Formula & Space group & System & experimental value & Functional & Remark & Computed band gap Eg [eV] \\
\hline
Ce3SnO8 & P4/mmm & - & - & GGA-PBE & - & 1.05 \\
NaMgHBr2 & P2/m & on the lattice of NaMgHCl2 & - & HSE06@PBE & - & 5.00 \\
CdTe2Zn & #160 & biaxial ε∥ = -1.5%, (0001) plane & - & HSE06@PBE & - & 1.58 \\
Pd4Se5SnTe5 & #156 & uniaxial strain ε = -1.5% along [1-100] & - & r2SCAN+rVV10 & - & 0.00 \\
MoS4Sn & - & sheet & - & HSE & - & 0.00 \\
C2SiZr & #156 & +3% strain along [1-100], no Poisson relaxation & - & GGA-PBE & - & 0.83 \\
MgZnO2 & R3m & at 2 GPa & Mg0.5Zn0.5O (alloy): band gap = 4.5 eV (film) & GGA-PBE & - & 1.39 \\
Cd3SSi & #156 & using the Ca3SiS cell parameters & - & LDA & - & 0.00 \\
K2NbO6Ta & #225 & - & KTa0.5Nb0.5O3 (alloy): band gap = 3.6 eV & GW (G0W0@PBE) & - & 3.00 \\
Y3AlO6 & Cm & - & - & GGA-PBEsol & - & 3.21 \\
Ti4WC5 & R-3m & - & - & rev-vdW-DF2 & - & 0.00 \\
GST124 & - & sheet & - & HSE & - & 0.51 \\
CoHf2NiSi2 & #160 & - & - & GGA-PBEsol & - & 0.00 \\
ILiNV & #187 & - & - & LDA & doubtful & 0.00 \\
AlNb3PtTa3 & #146 & biaxial ε∥ = +2.25%, (0001) plane & - & GGA-PBEsol & - & 0.00 \\
PbPd3Te4 & #47 & - & - & GGA-PBEsol & - & 0.00 \\
MgSe2Zn & #160 & - & - & GGA-PBE & - & 1.54 \\
Al2AsPO8 & I-4 & - & - & HSE06@PBE & - & 6.67 \\
Br2H4MnO2 & #12 & uniaxial strain ε = +1% along [010] & - & r²SCAN & not the ground state & 2.98 \\
Al3GaO6 & #146 & +4.5% strain along [0001], no Poisson relaxation & Al3GaO6 (alloy, R-3c): band gap = 7.88 eV (film, XPS energy-loss onset) & GGA-PBEsol & - & 4.26 \\
Al3BN6Y2 & #8 & - & - & HSE06@PBE & - & 3.21 \\
MgCdZn4O6 & P2/m & +0.8% biaxial strain in the (001) plane & - & HSE06@PBE & - & 2.30 \\
KLiO & #216 & - & - & PW91 & - & 2.36 \\
KNbO3 & Pm-3m & - & - & HSE06@PBE & - & 3.35 \\